Simulation summary

trigonal CuSe2Y (space group P3m1) by M11 -> calculated direct band gap 7.341 eV
orthorhombic strontium orthostannate (space group Cmce), -1% biaxial strain parallel to (100) by GGA-PBEsol -> calculated direct band gap 3.263 eV; vs lab value: unstrained Sr2SnO4 (Cmce): optical gap = 4.6 eV (roughly, at an unstated temperature, by optical absorption)
Ta3GaB3 (space group Imm2) by GGA-PBEsol -> polycrystalline shear wave velocity 2.878 km s⁻¹, Debye temperature from elastic constants 415.9 K
tetragonal ordered Ba3In0.5Ga0.5O5 (space group I-42m), +3% biaxial strain parallel to (001) by rev-vdW-DF2 -> N(E) within ~0.4 eV of EF 1.106 states/eV per atom
rhombohedral Cd3S6SeZn4 (space group R3m) by GGA-PBEsol -> calculated bandgap 1.12 eV
trigonal magnesium metaphosphate (space group P-31m) by MS-PBEl -> E_form -2.18 eV per atom
cubic SnTi3 (space group Pm-3m), -1.6% biaxial strain parallel to (001) by WC -> calculated bandgap 0.00 eV
SrMgAu2 (space group P4/mmm) by DFT-LDA -> calculated bandgap 0.00 eV
CdCN2 (space group R-3m), -0.75% uniaxial strain along [1-100] by r²SCAN -> strain energy Es 0.251 meV per atom, uniaxial stress (tension positive) -0.644 GPa
Fe2CoGe (space group P4/mmm) by BEEF-vdW -> bulk modulus K 178 GPa
stannite Cu2CdGeSe4 (space group I-42m) by PET-MAD-S 1.6 (machine-learned potential) -> lattice thermal conductivity (κxx + κyy + κzz)/3 at room temperature 3.816 W m⁻¹ K⁻¹, phonon thermal conductivity perpendicular to the c-axis at room temperature 3.866 W m⁻¹ K⁻¹, lattice contribution to the c-axis thermal conductivity at room temperature 3.716 W m⁻¹ K⁻¹, isotopically pure lattice thermal conductivity κ_pure at room temperature, averaged over x, y and z 3.856 W m⁻¹ K⁻¹
tetragonal Al2MoRh3 (space group P4/mmm) by SevenNet-l3i5 (machine-learned potential) -> average volume per atom 14.1 Å3/atom